{"compound": "Pb2FeNbO6", "space_group": "P4/mmm", "system": "-2% uniaxial strain along [001]", "experiment": "unstrained PbFe0.5Nb0.5O3 (alloy, rhombohedral perovskite, R3): ordered moment 0.8 μB (polycrystal, for Fe, 77 K, neutron diffraction)", "method": "DFT (PBE)", "remark": "not the ground state", "density of states within about 0.2 eV of the Fermi level [states/eV per atom]": 0.300, "spin polarisation near the Fermi level [%]": -41.71, "largest spin moment on one atom [μB]": 3.365, "energy relative to the unstrained cell [meV/atom]": 2.061, "uniaxial stress, positive in tension [GPa]": -2.325}
{"compound": "hexagonal MoVN₂", "space_group": "#187", "method": "DFT (PBEsol)", "formation energy [eV per atom]": -1.0}
{"compound": "rhombohedral GaInO₃", "space_group": "#146", "system": "R3 order with 88% unlike pairs", "method": "PW91", "remark": "doubtful: it includes the strain energy of another functional's geometry", "energy relative to the R-3 order [meV/atom]": 17.78}
{"compound": "ZrTiO4", "space_group": "I-4m2", "system": "+1.2% uniaxial strain along [110]", "method": "rigid-ion Morse (force field)", "volume [Å³ per atom]": 13}
{"compound": "monoclinic PbVAs₂Cl₂", "space_group": "#10", "system": "at 0.5 GPa", "method": "HSE06 hybrid DFT", "computed band gap [eV]": 0.0}
{"compound": "hexagonal ordered NiAs₀.₅Sb₀.₅", "space_group": "#187", "method": "DFT (PBE)", "lowest optical phonon at the zone centre (negative if imaginary) [cm⁻¹]": 113.3}
{"compound": "hafnium diselenide (HfSe₂)", "system": "two-dimensional (2D) nanosheet, +2% biaxial strain in its plane", "method": "GLLB-SC", "computed band gap [eV]": 1.6}
{"compound": "WC-type chromium monocarbide", "method": "MACE-MPA-0 (machine-learned potential)", "bulk modulus [GPa]": 291}
{"compound": "Mg4SeTe3", "space_group": "Pmm2", "method": "r2SCAN+D3(BJ)", "elastic Debye temperature [K]": 209.9}
{"compound": "TiSiC2", "space_group": "P3m1", "method": "r2SCAN+rVV10", "computed band gap [eV]": 1.2}
{"compound": "rhombohedral gallium oxide (Ga₂O₃)", "space_group": "#148", "system": "+2.4% uniaxial strain along [0001]", "experiment": "unstrained Ga2O3 (C2/m): volume 10.44 Å³/atom (273 K, diffraction)", "method": "DFT (PBEsol)", "volume [Å³ per atom]": 10}
{"compound": "cubic FeSrBaH₆", "space_group": "#216", "method": "SevenNet-0 (machine-learned potential)", "formation energy [eV per atom]": -0.5}